DFT results

ordered Zr0.5Ti0.5S2 (R-3m)
functional: LDA
near-Fermi-level density of states (DOS, window half-width ≈ 0.2 eV): 0.452 states/eV per atom

MnTiAsBi (P3m1)
functional: LDA
near-Fermi-level density of states (DOS, window half-width ≈ 0.2 eV): 0.732 states/eV per atom
mean Fermi velocity ⟨vF⟩: 3.352 10⁵ m/s
spin polarisation in the vicinity of the Fermi level: 0.84 %
largest local magnetic moment (spin contribution): 3.721 μB

CoFe (Cmmm), -1% isotropic strain within the (001) plane
functional: PBE
near-Fermi-level density of states (DOS, window half-width ≈ 0.2 eV): 0.862 states/eV per atom
spin polarisation in the vicinity of the Fermi level: -63.42 %
largest local magnetic moment (spin contribution): 2.599 μB
strain energy Es: 2.784 meV atom⁻¹
avg. in-plane stress (+ = tension): -3.957 GPa
experimental value: unstrained CoFe (ordered CsCl type, Pm-3m): ordered moment 3.05 μB (for Fe, approximate)

bcc In
functional: PBE
remark: doubtful: the k-mesh, or the interpolation on it, may be too coarse
near-Fermi-level density of states (DOS, window half-width ≈ 0.2 eV): 0.474 states/eV per atom
mean Fermi velocity ⟨vF⟩: 14.34 10⁵ m/s

WNbSe3Te (P3m1), +2% isotropic strain within the (0001) plane
functional: LDA
near-Fermi-level density of states (DOS, window half-width ≈ 0.2 eV): 0.514 states/eV per atom

NaSn2As2 (R-3m), -0.5% biaxial strain in the (0001) plane
functional: PBEsol
near-Fermi-level density of states (DOS, window half-width ≈ 0.2 eV): 0.312 states/eV per atom
strain energy Es: 0.470 meV atom⁻¹
avg. in-plane stress (+ = tension): -0.560 GPa

Sr2RuHfO6 (P4/mmm)
functional: TPSS
near-Fermi-level density of states (DOS, window half-width ≈ 0.2 eV): 0.225 states/eV per atom
largest local magnetic moment (spin contribution): 1.410 μB

BaCu2PAs (I4mm)
functional: LDA
near-Fermi-level density of states (DOS, window half-width ≈ 0.2 eV): 0.445 states/eV per atom

AuAg3 (R-3m)
functional: PBEsol
near-Fermi-level density of states (DOS, window half-width ≈ 0.2 eV): 0.255 states/eV per atom
mean Fermi velocity ⟨vF⟩: 13.28 10⁵ m/s

L12 TiNi3
functional: LDA
remark: doubtful: the average over energy may be far from the value at the Fermi level itself, and can even change the other way
near-Fermi-level density of states (DOS, window half-width ≈ 0.2 eV): 0.462 states/eV per atom
mean Fermi velocity ⟨vF⟩: 2.025 10⁵ m/s

Ge
functional: PBEsol
near-Fermi-level density of states (DOS, window half-width ≈ 0.2 eV): 0.018 states/eV per atom
polycrystalline shear modulus in the Voigt-Reuss-Hill approximation: 47.89 GPa
isotropic Young's modulus in the Voigt–Reuss–Hill (VRH) scheme: 116.3 GPa
elastic stiffness c11: 115.0 GPa
elastic stiffness c12: 44.22 GPa
elastic stiffness c44: 58.65 GPa
experimental value: shear modulus 52 GPa (300 K, sqrt(C44(C11-C12)/2) from single-crystal constants), Young's modulus 132 GPa, C11 128.4 GPa (single crystal), C12 48.3 GPa (single crystal, 300 K), C44 68 GPa (cubic)

purple plague (AuAl2), +0.8% [001] uniaxial strain
functional: PBEsol
near-Fermi-level density of states (DOS, window half-width ≈ 0.2 eV): 0.301 states/eV per atom
mean Fermi velocity ⟨vF⟩: 11.02 10⁵ m/s
strain energy Es: 0.253 meV atom⁻¹
axial stress under uniaxial loading (tensile positive): 0.583 GPa

ordered Sn1.5Si1.5Pb2 (Cm)
functional: PBEsol
near-Fermi-level density of states (DOS, window half-width ≈ 0.2 eV): 0.151 states/eV per atom

TiAs (Fm-3m)
functional: WC
near-Fermi-level density of states (DOS, window half-width ≈ 0.2 eV): 0.745 states/eV per atom
mean Fermi velocity ⟨vF⟩: 4.508 10⁵ m/s

YNi2B2C (I4/mmm), -3% [001] uniaxial strain
functional: r2SCAN
near-Fermi-level density of states (DOS, window half-width ≈ 0.2 eV): 0.401 states/eV per atom

ZrMoN2 (P4/mmm)
functional: MS2
near-Fermi-level density of states (DOS, window half-width ≈ 0.2 eV): 0.628 states/eV per atom
mean Fermi velocity ⟨vF⟩: 4.990 10⁵ m/s

ordered Hf0.25Zr0.75N (Cmmm), [100], [001] shear strain component = +1.12%
functional: optB88-vdW
near-Fermi-level density of states (DOS, window half-width ≈ 0.2 eV): 0.335 states/eV per atom

WCr3N4 (P-6m2), -1.6% isotropic strain within the (11-20) plane
functional: PBEsol
remark: doubtful
near-Fermi-level density of states (DOS, window half-width ≈ 0.2 eV): 0.649 states/eV per atom

Ga2InAsSb2 (P3m1)
functional: AM05
near-Fermi-level density of states (DOS, window half-width ≈ 0.2 eV): 0.071 states/eV per atom

BaCrSb2 (I4/mmm)
functional: PBE
near-Fermi-level density of states (DOS, window half-width ≈ 0.2 eV): 0.764 states/eV per atom
largest local magnetic moment (spin contribution): 3.283 μB

TaNbCN (P63mc), +0.8% isotropic strain within the (0001) plane
functional: PBEsol
near-Fermi-level density of states (DOS, window half-width ≈ 0.2 eV): 0.303 states/eV per atom
strain energy Es: 2.449 meV atom⁻¹
avg. in-plane stress (+ = tension): 4.500 GPa

WMo2 (Fmmm), [100], [001] shear strain component = +1.2%
functional: PBEsol
near-Fermi-level density of states (DOS, window half-width ≈ 0.2 eV): 0.573 states/eV per atom
mean Fermi velocity ⟨vF⟩: 7.303 10⁵ m/s
strain energy Es: 0.877 meV atom⁻¹
shear stress τ: 1.489 GPa

Ti4CN3 (P4/mmm), -2% [001] uniaxial strain
functional: PBE
near-Fermi-level density of states (DOS, window half-width ≈ 0.2 eV): 0.388 states/eV per atom
strain energy Es: 6.392 meV atom⁻¹
axial stress under uniaxial loading (tensile positive): -11.00 GPa

ordered NbAs0.25P0.75 (C2), [001], [010] shear strain component = +3%
functional: PBEsol
remark: doubtful
near-Fermi-level density of states (DOS, window half-width ≈ 0.2 eV): 0.122 states/eV per atom

Ag2PbGeO4 (P-3m1), at 4 GPa
functional: r2SCAN+rVV10
near-Fermi-level density of states (DOS, window half-width ≈ 0.2 eV): 0.341 states/eV per atom

ordered HfBr1.5Cl1.5 (Cm), +2% isotropic strain within the (001) plane
functional: PBE+D3(BJ)
near-Fermi-level density of states (DOS, window half-width ≈ 0.2 eV): 0.704 states/eV per atom
strain energy Es: 4.785 meV atom⁻¹
avg. in-plane stress (+ = tension): 1.461 GPa

MnCoPtNi (Pmmm), +1.5% biaxial strain in the (001) plane
functional: PBEsol
remark: doubtful
near-Fermi-level density of states (DOS, window half-width ≈ 0.2 eV): 1.291 states/eV per atom
spin polarisation in the vicinity of the Fermi level: 3.62 %
avg. in-plane stress (+ = tension): 2.564 GPa

AlB2-type NbB2, +2.4% (0001) biaxial strain, out-of-plane dimension fixed
functional: PBEsol
near-Fermi-level density of states (DOS, window half-width ≈ 0.2 eV): 0.337 states/eV per atom
mean Fermi velocity ⟨vF⟩: 8.056 10⁵ m/s
strain energy Es: 22.64 meV atom⁻¹
avg. in-plane stress (+ = tension): 16.11 GPa

Ru3Ge (Pm-3m)
functional: LDA
near-Fermi-level density of states (DOS, window half-width ≈ 0.2 eV): 1.719 states/eV per atom
mean Fermi velocity ⟨vF⟩: 2.575 10⁵ m/s

Th2SbN2 (I4/mmm), at 2 GPa
functional: PBEsol
near-Fermi-level density of states (DOS, window half-width ≈ 0.2 eV): 0.246 states/eV per atom

TaNb4CN4 (Amm2), at 8 GPa
functional: r2SCAN
near-Fermi-level density of states (DOS, window half-width ≈ 0.2 eV): 0.300 states/eV per atom

Ir
functional: BLYP
near-Fermi-level density of states (DOS, window half-width ≈ 0.2 eV): 1.043 states/eV per atom
mean Fermi velocity ⟨vF⟩: 7.237 10⁵ m/s
polycrystalline shear modulus in the Voigt-Reuss-Hill approximation: 182.8 GPa
isotropic Young's modulus in the Voigt–Reuss–Hill (VRH) scheme: 455.3 GPa
elastic stiffness c11: 498.2 GPa
elastic stiffness c12: 198.4 GPa
experimental value: shear modulus 209 GPa (fcc), Young's modulus 517 GPa, C11 590 GPa (fcc), C12 242 GPa (single crystal, 300 K)